{"formula": "monoclinic ordered Ga0.75Al0.25As", "sg": "Cm", "xc": "GFN1-xTB (tight binding)", "volume [A^3/atom]": 23.4}
{"formula": "orthorhombic Zn5Co2Rh5C3", "sg": "Pmma", "xc": "DFT (PBE)", "volume [A^3/atom]": 11.9}
{"formula": "tetragonal ordered InP0.5Sb0.5", "sg": "P-4m2", "xc": "PET-MAD-S 1.6 (machine-learned potential)", "volume [A^3/atom]": 30.1}
{"formula": "hexagonal AlB5Sb6", "sg": "P-62m", "xc": "PBE+D3(BJ)", "volume [A^3/atom]": 22.9}
{"formula": "Hg5S4Se", "sg": "I-4m2", "xc": "PET-OMAD-S (machine-learned potential)", "volume [A^3/atom]": 26.0}
{"formula": "trigonal VSbCl", "sg": "P3m1", "xc": "vdW-DF-cx", "remark": "not the ground state", "volume [A^3/atom]": 21.0}
{"formula": "orthorhombic perovskite rubidium niobate", "case": "uniaxial [001] strain of -2.4%", "xc": "DFT (PBEsol)", "volume [A^3/atom]": 13.2, "lab value": "unstrained RbNbO3 (Amm2): volume 13.63 Å³/atom (300 K, diffraction)"}
{"formula": "spinel CdIn2Se4", "sg": "Fd-3m", "xc": "DFT (r2SCAN)", "volume [A^3/atom]": 26.8}
{"formula": "SnSiGe2", "sg": "P-4m2", "case": "+0.75% biaxial strain in the (100) plane", "xc": "SevenNet-l3i5 (machine-learned potential)", "volume [A^3/atom]": 25.4}
{"formula": "Tl3CeF6", "sg": "Fm-3m", "case": "at 0.5 GPa", "xc": "DFT (PBEsol)", "volume [A^3/atom]": 22.2}
{"formula": "rhombohedral Ir3La", "sg": "R-3m", "case": "under 4 GPa", "xc": "DFT (r2SCAN)", "volume [A^3/atom]": 18.2}
{"formula": "HfSn3S7Se", "sg": "P3m1", "case": "at 3 GPa", "xc": "SevenNet-0+D3(BJ) (machine-learned potential)", "volume [A^3/atom]": 20.8}
{"formula": "orthorhombic ordered Cd0.5Zn0.5S0.5Se0.5", "sg": "Pmm2", "case": "uniaxial [001] strain of +1.6%", "xc": "Stillinger-Weber (force field)", "volume [A^3/atom]": 23.9}
{"formula": "cubic magnesium phosphide", "sg": "Pn-3m", "xc": "DFT-LDA", "volume [A^3/atom]": 21.4, "lab value": "volume 20.75 Å³/atom (diffraction)"}
{"formula": "HfWO4", "sg": "Pc", "case": "+0.5% biaxial strain in the (001) plane", "xc": "DFT (PBE)", "volume [A^3/atom]": 11.2}
{"formula": "Hf3ZrO8", "sg": "Cmmm", "case": "at 10 GPa", "xc": "optB88-vdW", "volume [A^3/atom]": 10.4}
{"formula": "trigonal Ti2CN", "sg": "P3m1", "case": "uniaxial [0001] strain of +2.4%", "xc": "DFT (PBE)", "volume [A^3/atom]": 10.0}
{"formula": "monoclinic Ni2CoPtSi4", "sg": "Pm", "xc": "GFN1-xTB (tight binding)", "remark": "doubtful: it relaxed to a cell whose proportions differ from the given one's by over 8%", "volume [A^3/atom]": 13.9}
{"formula": "tetragonal MnCuTlN2", "sg": "P-4m2", "xc": "DFT (r2SCAN)", "volume [A^3/atom]": 16.5}
{"formula": "rhombohedral ordered Hg0.8Zn0.2Se", "sg": "R3m", "case": "biaxial ε∥ = +0.5%, (0001) plane", "xc": "Stillinger-Weber (force field)", "volume [A^3/atom]": 27.1}
{"formula": "W2IrAg", "sg": "Pmm2", "xc": "optB86b-vdW", "volume [A^3/atom]": 15.4}
{"formula": "monoclinic CoPtMn2", "sg": "C2/m", "case": "under 7.5 GPa", "xc": "DFT-LDA", "volume [A^3/atom]": 11.0}
{"formula": "orthorhombic Sn3WO8", "sg": "Pmmm", "xc": "DFT (PBEsol)", "volume [A^3/atom]": 12.2}
{"formula": "orthorhombic WTaSi4", "sg": "Cmmm", "xc": "PET-OMAD-S (machine-learned potential)", "volume [A^3/atom]": 13.9}